GeSi2 [No. 44], at a pressure of 2 GPa; DFT-LDA; lowest zone-center optical phonon frequency (negative if imaginary) 101.7 cm^-1
In4Al2N3Sb3 [No. 156]; PET-OMat-S (machine-learned potential); K_0 55 GPa
zirconium orthogermanate [No. 65]; DFT (PBEsol); theoretical band gap 1.34 eV
Sr3ZrSn2O9 [No. 65], under biaxial strain of +1% in the (010) plane; DFT (PBEsol); maximum first-shell Sr–neighbour separation r_max 2.936 Å; out-of-plane strain ε_⊥ for the (010) orientation -0.710 %
Mg4GeHfO8 [No. 156]; SevenNet-0 (machine-learned potential); K_0 99 GPa
titanium(IV) oxide [No. 154], under biaxial strain of +2.4% in the (11-20) plane; PBEsol+U; theoretical band gap 3.70 eV [lab value: TiO2 (TiO2(B)): band gap = 3.0 eV (n-type)]
MnFe3 [No. 166], under biaxial strain of +1% in the (11-20) plane; PET-OMat-S (machine-learned potential); volume 11.3 Å³/atom
BiRuO3 [No. 160]; DFT (PBEsol); unit cell dimension a 5.737 Å; unit cell dimension c 6.603 Å; crystal density 9.479 g/cm^3; avg. NN distance r_NN 2.047 Å
CrFeCo2N4 [Cm]; MACE-MPA-0 (machine-learned potential); formation enthalpy -0.11 eV/atom
PbNbO3 [Pm-3m]; DFT-LDA; density of electronic states g(E) within roughly 0.2 eV on either side of the Fermi level 0.406 states/eV per atom
AgBiS2 [R-3m]; SevenNet-l3i5 (machine-learned potential); volume 22.7 Å³/atom [lab value: AgBiS2 (P-3m1): volume = 22.79 Å³/atom (diffraction)]
ordered Hf1.5Zr0.5CN [No. 12], under biaxial strain of -2.4% in the (001) plane; DFT (PBE); theoretical band gap 0.00 eV
wurtzite cadmium(II) telluride [No. 186], under biaxial strain of +1.6% in the (0001) plane, other dimensions fixed; DFT (PBEsol); lowest zone-center optical phonon frequency (negative if imaginary) 29.53 cm^-1
alpha-germanium(II) telluride [No. 160], uniaxial [0001] strain of +2.4%; DFT (PBEsol); E_strained − E_unstrained 2.002 meV/atom; uniaxial normal stress (compression negative) 1.044 GPa
AgGaSi [F-43m]; DFT (PBE); K_0 69 GPa
InSe, sheet, +1.5% biaxial strain in its plane; DFT (PBE); ionization energy 5.87 eV